Simulation summary

compound	space group	functional	result	measured
orthorhombic beta-lithium aluminium oxide	-	DFT (r2SCAN)	average volume per atom 10.1 Å^3/atom	LiAlO2 (P41212): volume 10.43 Å³/atom (345 K, diffraction)
Pb3Se5Tl4	R-3m	r²SCAN+rVV10	shear modulus 15 GPa; Young modulus 39 GPa	-